Relaxed structures from a DFT study of Ti on C's site in Si2CN4 (Aea2)

They can include metastable forms and reference structures, such as a clean host or a free molecule. Learned potentials proposed many of the starting structures, and made any amorphous part.

A periodic cell (C11N48Si24Ti, charge +2), relaxed in HSE06 with forces of up to 0.18 eV/Å left:
84
Lattice="10.9346 0 0 5.4673 -6.963 -7.2743 5.4673 6.963 -7.2743" pbc="T T T"
C 16.371 0.069 -14.295
N 13.66 -1.02 -12.338
N 19.356 -1.101 -12.031
C 19.188 0.085 -11.951
C 13.634 0.146 -11.913
N 19.03 1.27 -11.832
N 13.571 1.291 -11.63
Si 7.659 -4.105 -9.748
Si 13.113 -4.115 -9.688
Si 15.887 -2.871 -9.652
Si 10.365 -2.781 -9.683
Si 16.901 2.757 -9.734
Si 11.377 2.854 -9.692
Si 8.66 4.224 -9.674
Si 14.116 4.179 -9.685
N 10.7 -1.142 -9.458
C 10.822 0.051 -9.461
N 16.327 -1.26 -9.365
C 16.466 -0.069 -9.428
N 16.608 1.125 -9.439
N 10.94 1.246 -9.421
N 7.467 3.189 -8.964
N 15.623 3.671 -8.986
N 10.188 3.889 -8.957
N 17.078 -3.949 -8.943
N 11.602 -3.734 -8.941
N 8.856 -3.184 -8.926
N 14.36 -3.208 -8.938
N 12.899 3.186 -8.95
Si 6.084 -4.428 -7.255
Si 11.446 -4.072 -7.257
Si 14.253 -2.887 -7.259
Si 8.697 -2.807 -7.251
Si 13.018 2.729 -7.291
Si 7.705 2.803 -7.317
Si 15.675 3.955 -7.346
Si 10.378 4.219 -7.284
N 6.353 -6.179 -7.096
N 13.389 1.101 -7.059
N 11.073 -5.713 -7.007
N 8.298 -1.168 -7.024
N 14.029 -1.218 -6.992
C 13.702 -0.064 -7.046
C 8.124 0.01 -7.021
N 7.938 1.203 -6.961
N 10.681 5.848 -6.982
Ti 7.234 6.263 -7.016
N 8.822 3.873 -6.559
N 5.94 4.894 -6.646
N 7.52 -3.801 -6.479
N 12.957 -3.737 -6.51
N 15.72 -3.458 -6.507
N 10.226 -3.105 -6.513
N 11.534 3.19 -6.537
N 6.192 3.346 -6.494
N 14.249 3.697 -6.525
Si 4.919 -2.828 -4.893
Si 8.688 4.236 -4.864
Si 14.153 4.205 -4.868
Si 13.118 -4.082 -4.835
Si 7.656 -4.037 -4.794
Si 10.391 -2.731 -4.838
N 5.332 -1.172 -4.803
C 5.494 0.015 -4.8
N 5.66 1.211 -4.781
Si 5.963 2.855 -4.78
Si 11.393 2.89 -4.848
N 10.815 -1.118 -4.567
C 10.924 0.077 -4.581
N 11.044 1.271 -4.534
N 11.58 -3.761 -4.104
N 6.123 -3.744 -4.078
N 3.371 -3.029 -4.09
N 8.852 -3.043 -4.093
N 7.468 3.312 -4.077
N 12.897 3.312 -4.104
N 4.706 3.776 -4.08
N 10.186 3.893 -4.097
N 2.723 1.194 -2.492
N 7.964 1.192 -2.256
C 8.181 0.018 -2.158
C 2.705 0.054 -2.199
N 8.399 -1.16 -2.01
N 2.661 -1.122 -1.768

A periodic cell (C11N48Si24Ti, charge +1, atomic moments summing to 0.6 μB), relaxed in r2SCAN with forces of up to 0.17 eV/Å left:
84
Lattice="10.9346 0 0 5.4673 -6.963 -7.2743 5.4673 6.963 -7.2743" pbc="T T T"
C 16.343 0.068 -14.293
N 13.554 -1.073 -12.281
N 19.354 -1.119 -11.974
C 13.606 0.112 -11.911
C 19.184 0.074 -11.943
N 19.019 1.27 -11.86
N 13.609 1.279 -11.66
Si 7.642 -4.115 -9.767
Si 13.122 -4.126 -9.698
Si 10.374 -2.817 -9.715
Si 15.87 -2.838 -9.686
Si 11.399 2.835 -9.673
Si 16.899 2.777 -9.729
Si 8.651 4.184 -9.666
Si 14.171 4.167 -9.652
N 10.69 -1.171 -9.486
C 16.464 -0.06 -9.467
C 10.835 0.027 -9.46
N 16.594 1.134 -9.52
N 16.342 -1.257 -9.364
N 10.975 1.225 -9.384
N 17.067 -3.889 -8.961
N 14.347 -3.16 -8.956
N 7.471 3.147 -8.953
N 10.192 3.874 -8.962
N 11.61 -3.75 -8.948
N 8.868 -3.231 -8.946
N 12.92 3.191 -8.948
N 15.655 3.661 -8.946
Si 6.063 -4.288 -7.262
Si 11.47 -4.08 -7.266
Si 8.731 -2.826 -7.275
Si 14.238 -2.826 -7.274
Si 7.641 2.732 -7.284
Si 13.052 2.797 -7.277
Si 15.85 3.955 -7.268
Si 10.327 4.215 -7.284
N 6.351 -5.979 -7.058
N 8.325 -1.211 -7.056
C 8.275 -0.011 -7.062
N 11.152 -5.726 -6.997
N 14.037 -1.165 -6.993
C 13.679 -0.01 -7.026
N 13.325 1.146 -7.008
N 8.248 1.195 -7.011
N 5.62 5.466 -6.978
N 10.549 5.865 -6.981
Ti 7.132 6.299 -7.034
N 8.762 3.87 -6.574
N 7.535 -3.772 -6.477
N 12.967 -3.703 -6.514
N 15.706 -3.376 -6.515
N 10.241 -3.137 -6.511
N 6.094 2.902 -6.53
N 11.543 3.253 -6.54
N 14.309 3.722 -6.536
Si 4.923 -2.849 -4.868
Si 11.389 2.917 -4.864
Si 8.639 4.207 -4.88
Si 14.182 4.192 -4.889
Si 7.664 -4.056 -4.789
Si 13.118 -4.081 -4.843
Si 10.387 -2.734 -4.836
Si 5.957 2.746 -4.817
N 5.379 -1.229 -4.732
N 10.797 -1.108 -4.609
C 5.519 -0.042 -4.587
C 10.899 0.096 -4.616
N 11.009 1.298 -4.561
N 5.667 1.141 -4.38
N 6.119 -3.802 -4.076
N 11.591 -3.741 -4.106
N 3.375 -3.056 -4.084
N 8.859 -3.059 -4.078
N 7.463 3.243 -4.095
N 12.904 3.306 -4.125
N 4.734 3.754 -4.112
N 10.166 3.912 -4.123
N 2.657 1.176 -2.502
C 2.674 0.02 -2.222
N 8.044 1.212 -2.196
C 8.219 0.02 -2.137
N 8.396 -1.171 -2.021
N 2.651 -1.161 -1.806

A periodic cell (C11N48Si24Ti, charge +2), relaxed in DD-RSH-CAM with forces of up to 0.10 eV/Å left:
84
Lattice="10.9346 0 0 5.4673 -6.963 -7.2743 5.4673 6.963 -7.2743" pbc="T T T"
C 16.347 0.067 -14.322
N 13.58 -1.063 -12.364
N 19.363 -1.107 -12.001
C 19.171 0.07 -11.96
C 13.59 0.105 -11.941
N 18.986 1.248 -11.885
N 13.541 1.247 -11.699
Si 7.654 -4.098 -9.746
Si 13.125 -4.126 -9.679
Si 10.381 -2.797 -9.694
Si 15.863 -2.836 -9.677
Si 11.401 2.841 -9.667
Si 16.896 2.771 -9.723
Si 8.653 4.176 -9.644
Si 14.159 4.175 -9.65
N 10.675 -1.146 -9.492
C 10.848 0.035 -9.477
C 16.44 -0.049 -9.491
N 16.596 1.13 -9.52
N 16.285 -1.23 -9.426
N 11.021 1.216 -9.429
N 17.083 -3.859 -8.938
N 11.622 -3.724 -8.93
N 8.885 -3.235 -8.923
N 14.364 -3.197 -8.927
N 7.455 3.167 -8.933
N 12.91 3.217 -8.927
N 15.644 3.657 -8.939
N 10.183 3.847 -8.936
Si 6.07 -4.257 -7.255
Si 11.476 -4.086 -7.256
Si 8.738 -2.831 -7.258
Si 14.234 -2.827 -7.258
Si 7.657 2.737 -7.284
Si 13.056 2.789 -7.269
Si 15.809 3.929 -7.28
Si 10.346 4.221 -7.274
N 6.417 -6.016 -7.073
C 8.225 -0.03 -7.056
C 13.684 -0.012 -7.055
N 11.18 -5.75 -7.035
N 8.348 -1.209 -7.044
N 14.024 -1.159 -7.028
N 13.35 1.137 -7.045
N 8.11 1.159 -7.021
N 10.51 5.886 -7.017
Ti 7.237 6.246 -7.026
N 5.705 5.403 -6.941
N 8.78 3.855 -6.559
N 7.533 -3.792 -6.465
N 12.965 -3.699 -6.494
N 15.708 -3.383 -6.491
N 10.233 -3.171 -6.493
N 6.132 3.043 -6.5
N 11.562 3.27 -6.521
N 14.314 3.714 -6.51
Si 11.4 2.896 -4.854
Si 8.655 4.188 -4.866
Si 14.174 4.2 -4.863
Si 13.12 -4.088 -4.829
Si 7.662 -4.043 -4.771
Si 4.916 -2.833 -4.846
Si 10.398 -2.741 -4.831
Si 5.956 2.784 -4.79
N 5.315 -1.197 -4.725
N 10.763 -1.104 -4.629
C 5.486 -0.022 -4.647
C 10.908 0.08 -4.639
N 11.062 1.264 -4.599
N 5.658 1.154 -4.524
N 6.133 -3.758 -4.06
N 11.605 -3.727 -4.084
N 3.382 -3.081 -4.054
N 8.88 -3.096 -4.061
N 7.455 3.271 -4.07
N 12.902 3.309 -4.098
N 4.725 3.76 -4.086
N 10.164 3.867 -4.106
N 2.618 1.165 -2.463
C 2.66 0.03 -2.191
C 8.216 0.023 -2.171
N 7.999 1.193 -2.233
N 8.439 -1.147 -2.064
N 2.649 -1.141 -1.753

A periodic cell (C11N48Si24Ti, charge +1, atomic moments summing to 0.6 μB), relaxed in r2SCAN with forces of up to 0.26 eV/Å left:
84
Lattice="10.9346 0 0 5.4673 -6.963 -7.2743 5.4673 6.963 -7.2743" pbc="T T T"
C 16.344 0.055 -14.293
N 13.561 -1.071 -12.291
N 19.341 -1.125 -11.954
C 13.613 0.113 -11.924
C 19.177 0.069 -11.93
N 19.017 1.264 -11.847
N 13.618 1.282 -11.679
Si 7.646 -4.109 -9.762
Si 13.121 -4.128 -9.695
Si 10.376 -2.814 -9.717
Si 15.863 -2.837 -9.688
Si 11.401 2.835 -9.681
Si 16.902 2.781 -9.726
Si 8.651 4.186 -9.668
Si 14.166 4.162 -9.655
N 10.71 -1.174 -9.47
C 16.465 -0.054 -9.459
C 10.844 0.025 -9.463
N 16.626 1.136 -9.499
N 16.311 -1.247 -9.365
N 10.975 1.224 -9.402
N 17.068 -3.876 -8.964
N 11.605 -3.758 -8.951
N 14.344 -3.165 -8.951
N 10.192 3.867 -8.966
N 8.868 -3.211 -8.948
N 7.467 3.162 -8.947
N 12.921 3.182 -8.949
N 15.657 3.672 -8.949
Si 6.062 -4.281 -7.269
Si 11.458 -4.091 -7.268
Si 8.726 -2.817 -7.276
Si 14.225 -2.843 -7.269
Si 7.64 2.746 -7.283
Si 13.065 2.795 -7.277
Si 15.847 3.972 -7.271
Si 10.339 4.201 -7.287
N 6.321 -5.978 -7.074
C 8.267 -0.003 -7.061
N 11.104 -5.728 -6.998
N 8.329 -1.202 -7.043
N 13.99 -1.187 -6.987
C 13.685 -0.018 -7.025
N 8.227 1.201 -7.018
N 13.384 1.153 -7.01
N 5.611 5.488 -6.968
N 10.597 5.841 -6.977
Ti 7.126 6.299 -7.039
N 8.775 3.865 -6.572
N 7.526 -3.76 -6.478
N 12.96 -3.736 -6.516
N 15.701 -3.376 -6.518
N 10.239 -3.129 -6.517
N 6.094 2.927 -6.534
N 11.547 3.225 -6.542
N 14.31 3.739 -6.534
Si 4.915 -2.851 -4.87
Si 11.393 2.909 -4.86
Si 8.644 4.205 -4.881
Si 14.178 4.191 -4.883
Si 7.666 -4.05 -4.792
Si 13.114 -4.089 -4.84
Si 10.39 -2.735 -4.842
Si 5.963 2.755 -4.824
N 5.356 -1.23 -4.712
N 10.801 -1.112 -4.6
C 5.516 -0.042 -4.597
C 10.905 0.091 -4.604
N 11.017 1.292 -4.543
N 5.68 1.142 -4.414
N 6.119 -3.799 -4.083
N 11.584 -3.75 -4.107
N 3.371 -3.063 -4.084
N 8.863 -3.058 -4.082
N 7.464 3.245 -4.092
N 12.907 3.295 -4.122
N 4.736 3.753 -4.115
N 10.171 3.912 -4.126
N 2.674 1.19 -2.479
C 2.691 0.029 -2.22
N 8.04 1.209 -2.185
C 8.212 0.016 -2.141
N 8.384 -1.175 -2.039
N 2.666 -1.154 -1.814

A periodic cell (C11N48Si24Ti), relaxed in DD-RSH-CAM:
84
Lattice="10.9346 0 0 5.4673 -6.963 -7.2743 5.4673 6.963 -7.2743" pbc="T T T"
C 16.423 -0.022 -14.338
N 13.161 1.019 -12.474
C 13.576 -0.079 -12.107
N 13.929 -1.174 -11.858
C 19.111 -0.044 -11.863
N 18.937 1.136 -11.882
N 19.261 -1.228 -11.782
Si 13.162 -4.177 -9.669
Si 10.418 -2.864 -9.686
Si 15.832 -2.754 -9.703
Si 11.467 2.789 -9.684
Si 16.931 2.844 -9.667
Si 8.743 4.12 -9.679
Si 14.195 4.095 -9.697
Si 7.61 -4.154 -9.614
N 16.015 -1.088 -9.559
N 10.726 -1.212 -9.463
C 10.946 -0.041 -9.497
C 16.353 0.052 -9.511
N 11.177 1.131 -9.497
N 16.676 1.194 -9.433
N 11.65 -3.795 -8.92
N 17.11 -3.552 -8.922
N 8.929 -3.298 -8.922
N 14.357 -3.189 -8.915
N 12.955 3.196 -8.913
N 7.493 3.256 -8.907
N 10.232 3.726 -8.913
N 15.686 3.75 -8.923
Si 11.481 -4.166 -7.254
Si 5.884 -3.917 -7.256
Si 8.751 -2.804 -7.281
Si 14.139 -2.743 -7.257
Si 7.668 2.816 -7.251
N 8.49 -1.148 -7.162
Si 13.179 2.859 -7.239
Si 10.423 4.118 -7.243
Si 15.963 4.216 -7.246
Ti 6.521 -6.661 -7.085
N 5.322 -5.456 -7.06
N 13.584 -1.151 -7.129
C 8.303 0.026 -7.141
C 13.573 0.04 -7.084
N 8.138 1.204 -7.089
N 5.739 5.701 -7.084
N 10.752 5.766 -7.062
N 11.13 -5.808 -7.026
N 13.545 1.228 -7
N 12.978 -3.774 -6.49
N 7.452 -3.62 -6.521
N 10.229 -3.244 -6.502
N 15.673 -2.873 -6.488
N 6.154 3.071 -6.5
N 11.654 3.19 -6.471
N 8.9 3.779 -6.496
N 14.396 3.825 -6.495
Si 7.597 -4.172 -4.919
Si 13.143 -4.183 -4.831
Si 10.379 -2.893 -4.831
Si 4.916 -2.759 -4.795
Si 6.009 2.786 -4.83
Si 11.481 2.752 -4.815
Si 8.753 4.094 -4.827
Si 14.207 4.118 -4.813
N 10.616 -1.228 -4.596
C 10.864 -0.061 -4.629
N 11.109 1.109 -4.622
C 5.478 -0.006 -4.459
N 5.69 1.161 -4.501
N 5.265 -1.175 -4.345
N 6.141 -3.786 -4.088
N 11.641 -3.78 -4.072
N 8.891 -3.394 -4.075
N 3.421 -3.217 -4.062
N 7.512 3.197 -4.065
N 4.783 3.736 -4.075
N 10.251 3.731 -4.077
N 13.005 3.074 -4.045
N 8.366 -1.217 -2.326
N 2.984 -1.129 -2.252
C 8.212 -0.036 -2.275
N 8.04 1.145 -2.214
C 2.613 -0.027 -2.077
N 2.172 1.084 -1.761

A periodic cell (C11N48Si24Ti, charge +1, atomic moments summing to 0.6 μB), relaxed in r2SCAN with forces of up to 0.13 eV/Å left:
84
Lattice="10.9346 0 0 5.4673 -6.963 -7.2743 5.4673 6.963 -7.2743" pbc="T T T"
C 16.462 -0.072 -14.295
N 19.241 1.065 -12.281
N 13.455 1.117 -11.976
N 13.782 -1.274 -11.863
C 13.623 -0.078 -11.946
C 19.195 -0.117 -11.91
N 19.189 -1.283 -11.648
Si 14.225 4.122 -9.768
Si 13.223 -4.184 -9.662
Si 10.475 -2.835 -9.672
Si 15.911 -2.777 -9.728
Si 11.498 2.817 -9.718
Si 16.931 2.841 -9.684
Si 8.748 4.121 -9.699
Si 7.704 -4.172 -9.648
N 16.22 -1.133 -9.518
C 11.041 -0.029 -9.459
C 16.336 0.063 -9.468
N 11.186 1.169 -9.491
N 10.901 -1.227 -9.374
N 16.439 1.262 -9.364
N 11.679 -3.879 -8.961
N 14.403 -3.144 -8.954
N 7.523 3.156 -8.956
N 15.737 3.9 -8.963
N 17.15 -3.672 -8.947
N 8.952 -3.19 -8.947
N 13 3.237 -8.945
N 10.259 3.744 -8.949
Si 11.547 -4.222 -7.284
Si 6.019 -3.961 -7.267
Si 8.818 -2.797 -7.275
Si 14.228 -2.734 -7.285
Si 7.628 2.827 -7.272
Si 13.143 2.83 -7.276
Si 10.4 4.076 -7.266
Si 15.805 4.303 -7.263
C 13.592 0.01 -7.066
N 13.54 1.209 -7.062
N 15.506 5.998 -7.066
Ti 14.718 -6.286 -7.031
N 11.34 -5.874 -6.98
N 5.302 -5.468 -6.965
N 13.617 -1.196 -7.013
N 8.55 -1.144 -7.002
C 8.186 0.011 -7.022
N 7.815 1.162 -6.99
N 10.702 5.726 -7
N 13.112 -3.874 -6.572
N 7.561 -3.726 -6.535
N 10.328 -3.26 -6.541
N 15.776 -2.903 -6.53
N 11.633 3.137 -6.51
N 6.167 3.394 -6.513
N 8.905 3.696 -6.514
N 14.34 3.773 -6.473
Si 7.694 -4.193 -4.888
Si 13.232 -4.212 -4.878
Si 10.485 -2.92 -4.865
Si 6.01 2.857 -4.867
Si 4.981 -2.743 -4.817
Si 11.483 2.732 -4.837
Si 8.753 4.076 -4.843
Si 14.203 4.055 -4.784
N 5.528 1.241 -4.745
N 10.866 -1.299 -4.568
C 10.97 -0.097 -4.617
C 5.404 0.052 -4.596
N 11.064 1.108 -4.606
N 5.265 -1.132 -4.388
N 11.706 -3.913 -4.122
N 6.207 -3.747 -4.113
N 8.973 -3.308 -4.122
N 3.476 -3.247 -4.096
N 13.012 3.048 -4.076
N 7.561 3.05 -4.082
N 10.281 3.742 -4.105
N 4.817 3.814 -4.075
N 8.271 -1.169 -2.527
N 2.893 -1.215 -2.199
C 8.266 -0.017 -2.225
C 2.717 -0.023 -2.132
N 2.539 1.166 -2.008
N 8.291 1.161 -1.804

A periodic cell (C11N48Si24Ti, charge -3, atomic moments summing to 0.7 μB), relaxed in r2SCAN:
84
Lattice="10.9346 0 0 5.4673 -6.963 -7.2743 5.4673 6.963 -7.2743" pbc="T T T"
C 16.419 -0.037 -14.296
N 19.213 -1.269 -11.772
N 13.884 -1.179 -11.785
C 19.12 -0.066 -11.845
N 18.998 1.136 -11.835
C 13.721 0.02 -11.675
N 13.586 1.204 -11.496
Si 14.156 4.017 -9.754
Si 13.146 -4.221 -9.706
Si 10.43 -2.875 -9.712
Si 15.862 -2.811 -9.655
Si 11.434 2.793 -9.698
Si 16.936 2.847 -9.662
Si 8.746 4.297 -9.689
Si 7.666 -4.262 -9.596
N 10.946 -1.265 -9.553
C 10.979 -0.056 -9.535
N 11.019 1.148 -9.459
N 16.053 -1.138 -9.411
C 16.403 0.019 -9.424
N 16.76 1.17 -9.378
N 11.633 -3.861 -8.943
N 17.12 -3.655 -8.875
N 8.924 -3.191 -8.936
N 14.347 -3.247 -8.937
N 12.944 3.101 -8.917
N 7.49 3.329 -8.933
N 10.228 3.74 -8.91
N 15.643 3.702 -8.945
N 8.985 -0.869 -7.391
Si 11.46 -4.183 -7.258
Si 14.173 -2.882 -7.263
Si 8.857 -2.574 -7.306
Si 7.641 2.95 -7.27
Si 10.419 4.114 -7.252
Si 15.839 4.294 -7.282
C 8.494 0.22 -7.213
Si 13.128 2.774 -7.245
Si 6.193 -3.849 -7.145
N 13.66 -1.274 -7.062
N 16.15 5.88 -7.133
N 11.018 -5.795 -6.976
C 13.578 -0.07 -7.046
N 13.479 1.13 -6.979
N 8.037 1.317 -7.004
N 10.907 5.721 -6.989
N 12.988 -3.884 -6.507
N 10.297 -3.159 -6.523
N 15.674 -3.135 -6.507
N 11.602 3.109 -6.481
N 6.126 3.222 -6.529
N 14.33 3.732 -6.496
N 8.895 3.855 -6.488
N 7.521 -3.013 -6.415
N 6.594 -5.262 -6.273
Si 7.506 -4.276 -5.046
Si 6.005 2.824 -4.88
Si 13.146 -4.189 -4.81
Si 10.35 -2.901 -4.817
Si 4.908 -2.811 -4.823
Si 11.464 2.754 -4.795
Si 14.175 4.072 -4.823
Si 8.747 4.174 -4.806
N 5.292 -1.174 -4.678
C 10.876 -0.062 -4.563
C 5.473 0.01 -4.646
N 11.002 1.141 -4.567
N 5.673 1.199 -4.58
N 10.722 -1.256 -4.515
N 11.615 -3.842 -4.087
N 6.133 -3.725 -4.05
N 8.854 -3.311 -4.133
N 3.399 -3.187 -4.079
N 7.52 3.176 -4.095
N 4.77 3.733 -4.098
N 10.264 3.766 -4.059
N 12.986 3.069 -4.043
N 3.199 -0.997 -2.406
N 8.243 -1.297 -2.28
C 8.155 -0.099 -2.261
N 8.046 1.109 -2.206
N 2.224 1.099 -1.836
C 2.456 -0.222 -1.661
Ti 0.966 0.239 -0.275
